Simulation summary

| Crystal | Symmetry | System | lab value | Method | Remark | Result |
|---|---|---|---|---|---|---|
| Ir-Cd compound Ir5Cd | No. 123 | same cell size and shape as Pt5Cd | - | PET-OMat-S (machine-learned potential) | without LO-TO splitting | top optical phonon 177 cm-1 |
| ordered Al0.4Ga0.6P0.8Sb0.2 | No. 160 | - | - | PBEsol0+SOC | - | calculated smallest direct gap 1.172 eV |
| ordered In0.125Ga0.375Al0.5As | No. 160 | - | - | r2SCAN | - | mean electron mass 0.09 m_e |
| Ca2Rh | Fm-3m | - | - | mBEEF | - | density of states within about 0.2 eV of the Fermi level 0.788 states/eV per atom; mean Fermi velocity 3.995 10⁵ m/s |
| LiHBrI | No. 6 | - | - | PBEsol | - | mean electron mass 0.34 m_e |
| geikielite (magnesium titanate) | - | - | band gap 3.7 eV (geikielite) | vdW-DF-cx | - | calculated smallest direct gap 3.643 eV |
| GaAlSe3 | R32 | - | - | r2SCAN | without LO-TO splitting | top optical phonon 307 cm-1 |
| hafnium tantalum tungsten oxide HfTa2WO10 | No. 99 | - | - | PBEsol | - | lowest optical phonon at the zone centre (negative if imaginary) -25.07 cm⁻¹ |
| selenium | No. 67 | - | Se (phase not stated): density 4.81 g/cm³ (printed as specific gravity) | HSE06+D3 | - | density 4.176 g/cm³; mean distance to the nearest neighbour 2.145 Å; lattice constant a 4.185 Å; lattice constant b 10.53 Å; lattice constant c 5.701 Å; mean distance from the Se site to its first shell of neighbours 2.145 Å |
| AlNiCo2NbTi | No. 12 | - | - | LDA (VWN) | doubtful: it includes the strain energy of another functional's geometry | energy of mixing from Ti2Co2NiAl and Nb2Co2NiAl in the Cmmm structure 26.80 meV/atom |
| ordered Sn0.25Si0.75 | No. 59 | -0.75% (010) biaxial strain | - | LDA | - | volume 22.6 Å³/atom |
| indium arsenate | No. 82 | same cell size and shape as InPO4 | - | HSE06 | - | mean distance to the nearest neighbour 1.743 Å; mean distance from the As site to its 4 nearest neighbours 1.685 Å |
| ordered KAgSe0.5Te0.5 | No. 187 | - | - | PBEsol | - | bulk modulus 29 GPa |
| La3NAs2 | Immm | - | - | r2SCAN | - | density of states within about 0.2 eV of the Fermi level 0.077 states/eV per atom |
| ordered Hf0.5Zr0.5TaV2Ge2 | No. 107 | - | - | BLYP | doubtful: it includes the strain energy of another functional's geometry | energy of formation -0.33 eV/atom |
| ZrSi3Ge4 | No. 160 | - | - | HSE12s+SOC | - | calculated band gap 0.38 eV |
| L12 Pd3Fe | - | - | saturation moment per atom 1.09 μB (experimental moment per formula unit) | OFR2 | - | net moment 1.08 μB/atom |
| HgGa2PbCl4 | C2/m | - | - | PBEsol | without LO-TO splitting | top optical phonon 208 cm-1 |
| barium scandium gold oxide Ba2ScAuO4 | No. 123 | same cell size and shape as Ba2ScAgO4 | - | LDA | - | static permittivity 20.1 |
| ditungsten nitride | No. 58 | - | - | r2SCAN+SOC | - | density of states within about 0.2 eV of the Fermi level 0.531 states/eV per atom |
| yttrium rhodium carbide YRhC2 | No. 38 | +2% uniaxial strain parallel to [010] | - | OFR2 | - | volume 13.2 Å³/atom |
| SnAg2MgSSe3 | No. 8 | - | - | PET-OMat-S (machine-learned potential) | - | energy of formation -0.51 eV/atom |
| wurtzite beryllium oxide | No. 186 | applied [1-100]–[11-20] shear of +2.25% | unstrained BeO (bromellite, P63mc): highest zone-centre phonon 1097 cm⁻¹ (Raman) | r2SCAN+D3(BJ)-ATM | without LO-TO splitting | top optical phonon 902 cm-1 |
| cadmium indium bismuth telluride CdInBiTe | No. 160 | - | - | PBEsol | without LO-TO splitting | top optical phonon 151 cm-1 |
| ordered GeS0.75Te0.25 | No. 160 | - | - | PBEsol | - | calculated band gap 0.00 eV |
| Cd3BeTe3S | No. 8 | - | - | PBEsol | doubtful | mean electronic relative permittivity 8.241; long-wavelength refractive index (mean over directions) 2.871 |
| Al2AsSb | P3m1 | +1% biaxial strain in the (0001) plane | - | r2SCAN+rVV10 | - | volume 26.3 Å³/atom |
| Ru-Cu compound RuCu | No. 141 | - | - | PET-OMat-S (machine-learned potential) | - | energy of formation 0.24 eV/atom |
| Ag2Au3Zn | P4/mmm | - | - | r2SCAN | - | energy of formation -0.13 eV/atom |
| barium nickel nitride Ba2NiN2 | No. 69 | - | - | HSE06 | - | calculated band gap 1.55 eV |
| beryllium manganese oxide BeMn3O6 | No. 146 | - | - | TPSS | - | largest spin moment on one atom 4.234 μB |
| BeAg2SnS4 | I-42m | - | - | LDA | - | elastic constant C33 114.7 GPa; elastic constant C44 30.77 GPa; Poisson's ratio (Hill average) 0.362; longitudinal speed of sound in a polycrystal 4.708 km/s; transverse speed of sound in a polycrystal 2.190 km/s; elastic Debye temperature 271.1 K |